DFT results

At the r2SCAN meta-GGA level, La2WO6 (Pmn21) shows an electronic dielectric constant of 4.31, an ionic dielectric constant of 17.3, a refractive index of 2.08, a n_max − n_min of 0.020, a sub-bandgap reflectance of 0.122 and an α_el of 17.0 Å³ per formula unit.
According to r2SCAN meta-GGA, Al11O15N (P1) has an electronic dielectric constant of 3.08, an ionic dielectric constant of 5.73, a refractive index of 1.75, a n_max − n_min of 0.012, a sub-bandgap reflectance of 0.075 and an α_el of 24.2 Å³ per formula unit.
According to r2SCAN meta-GGA, ZnGeP2 (P-4m2) has an electronic dielectric constant of 11.1, an ionic dielectric constant of 1.63, a refractive index of 3.33, a n_max − n_min of 0.041, a sub-bandgap reflectance of 0.289 and an α_el of 14.6 Å³ per formula unit. Measurements on ZnGeP2 (I-42d) find a size of the birefringence of 0.0397 (long-wavelength infrared). Measurements on ZnGeP2 (chalcopyrite, I-42d) find an electronic permittivity of 10.07 and a refractive index of 3.09.
According to HSE06 hybrid DFT, BaSrNi4V4O16 (I-4c2) has an electronic dielectric constant of 4.22, a refractive index of 2.05, a n_max − n_min of 0.029, a sub-bandgap reflectance of 0.119 and an α_el of 38.8 Å³ per formula unit.
According to r2SCAN meta-GGA, scheelite-type RbIO4 has an electronic dielectric constant of 2.56, an ionic dielectric constant of 2.77, a refractive index of 1.60, a n_max − n_min of 0.023, a sub-bandgap reflectance of 0.053 and an α_el of 9.35 Å³ per formula unit. In experiments on it, the refractive index is 1.603 (powder, at 589 nm, in the basal plane, grain immersion in white light).
According to r2SCAN meta-GGA, zavaritskite (BiOF) (remark: has imaginary modes) has an electronic dielectric constant of 4.57, a refractive index of 2.14, a n_max − n_min of 0.205, a sub-bandgap reflectance of 0.132, an α_el of 5.64 Å³ per formula unit and a highest polar LO phonon frequency of 585 1/cm. Experiment gives it a refractive index of 2.213 (zavaritskite, at 589 nm).
At the HSE06 hybrid DFT level, Sr2NF (Fd-3m) shows an electronic dielectric constant of 3.97, a refractive index of 1.99, a n_max − n_min of 0.000, a sub-bandgap reflectance of 0.110 and an α_el of 8.95 Å³ per formula unit.
According to HSE06 hybrid DFT, Hg2AsCl2 (C2/m) has an electronic dielectric constant of 6.06, a refractive index of 2.46, a n_max − n_min of 0.190, a sub-bandgap reflectance of 0.178 and an α_el of 19.0 Å³ per formula unit.
According to r2SCAN meta-GGA, Cs2Li2TiO4 (P-1) has an electronic dielectric constant of 3.13, an ionic dielectric constant of 6.58, a refractive index of 1.77, a n_max − n_min of 0.027, a sub-bandgap reflectance of 0.077 and an α_el of 15.2 Å³ per formula unit.
According to r2SCAN meta-GGA, Ca2ZrSnO6 (R3) has an electronic dielectric constant of 3.96, an ionic dielectric constant of 13.6, a refractive index of 1.99, a n_max − n_min of 0.028, a sub-bandgap reflectance of 0.110 and an α_el of 15.4 Å³ per formula unit.
According to HSE06 hybrid DFT, LiCrS2 (P-3m1) has an electronic dielectric constant of 7.01, a refractive index of 2.65, a n_max − n_min of 0.466, a sub-bandgap reflectance of 0.204 and an α_el of 10.0 Å³ per formula unit.
At the HSE06 hybrid DFT level, Ba2Zr3S8 (C2/m) shows an electronic dielectric constant of 5.55, a refractive index of 2.36, a n_max − n_min of 0.275, a sub-bandgap reflectance of 0.163 and an α_el of 51.2 Å³ per formula unit.
According to HSE06 hybrid DFT, MgMn2Si4O12 (C2) has an electronic dielectric constant of 3.20, a refractive index of 1.79, a n_max − n_min of 0.125, a sub-bandgap reflectance of 0.080 and an α_el of 20.9 Å³ per formula unit.
At the HSE06 hybrid DFT level, PdPtF6 (R-3) shows an electronic dielectric constant of 3.28, a refractive index of 1.81, a n_max − n_min of 0.069, a sub-bandgap reflectance of 0.083 and an α_el of 10.8 Å³ per formula unit.
At the r2SCAN meta-GGA level, Sr2BiV3O11 (P-1) shows an electronic dielectric constant of 4.07, an ionic dielectric constant of 13.0, a refractive index of 2.02, a n_max − n_min of 0.072, a sub-bandgap reflectance of 0.114 and an α_el of 29.7 Å³ per formula unit.
According to r2SCAN meta-GGA, Ag3P11 (Cm) has an electronic dielectric constant of 10.5, an ionic dielectric constant of 0.45, a refractive index of 3.25, a n_max − n_min of 0.131, a sub-bandgap reflectance of 0.280 and an α_el of 52.2 Å³ per formula unit.
According to HSE06 hybrid DFT, Tl3AsO4 (P63) has an electronic dielectric constant of 4.08, a refractive index of 2.02, a n_max − n_min of 0.045, a sub-bandgap reflectance of 0.114 and an α_el of 20.8 Å³ per formula unit.
According to r²SCAN and r²SCAN+rVV10, W2MoS6 (P-6m2) has an electronic dielectric constant of 10.5, an ionic dielectric constant of 0.04, a refractive index of 3.24, a n_max − n_min of 1.436, a sub-bandgap reflectance of 0.279 and an α_el of 30.5 Å³ per formula unit.
According to r2SCAN meta-GGA, Sr2ScAlS5 (Cmc21) has an electronic dielectric constant of 5.09, an ionic dielectric constant of 7.96, a refractive index of 2.26, a n_max − n_min of 0.094, a sub-bandgap reflectance of 0.149 and an α_el of 28.4 Å³ per formula unit.
At the r²SCAN and r²SCAN+rVV10 level, claudetite I (As2O3) shows an electronic dielectric constant of 3.82, an ionic dielectric constant of 3.48, a refractive index of 1.95, a n_max − n_min of 0.122, a sub-bandgap reflectance of 0.104 and an α_el of 8.85 Å³ per formula unit. Experimentally, As2O3 (P21/c) has a refractive index of 1.92 (claudetite) and a size of the birefringence of 0.14 (claudetite, greatest minus least index).
According to HSE06 hybrid DFT, Ba3SrGe2O8 (P-3m1) has an electronic dielectric constant of 3.25, a refractive index of 1.80, a n_max − n_min of 0.075, a sub-bandgap reflectance of 0.082 and an α_el of 24.3 Å³ per formula unit.
According to r²SCAN+U and HSE06, Li2FeSiO4 (Pmn21) has an electronic dielectric constant of 2.91, an ionic dielectric constant of 3.77, a refractive index of 1.71, a n_max − n_min of 0.040, a sub-bandgap reflectance of 0.068 and an α_el of 7.63 Å³ per formula unit.
According to r²SCAN+U and HSE06, Co3FeSe4 (Cm) has an electronic dielectric constant of 6.99, an ionic dielectric constant of 2.11, a refractive index of 2.64, a n_max − n_min of 0.212, a sub-bandgap reflectance of 0.204 and an α_el of 29.4 Å³ per formula unit.
At the r²SCAN and r²SCAN+rVV10 level, monoclinic SiAs (C2/m) shows an electronic dielectric constant of 9.47, an ionic dielectric constant of 0.64, a refractive index of 3.08, a n_max − n_min of 0.539, a sub-bandgap reflectance of 0.260 and an α_el of 8.07 Å³ per formula unit.